DFT results

As measured, BAs (F-43m) has a volume of 13.63 Å³/atom (diffraction). At the LAK level, w-BAs shows an atomic volume of 14 A^3/atom.
According to PBE+D3, cubic CsPbBr3 (space group Pm-3m) (+1.8% shear strain between [110] and [001]) has an elastic strain energy of 0.285 meV/atom and a τ_shear of 0.121 GPa.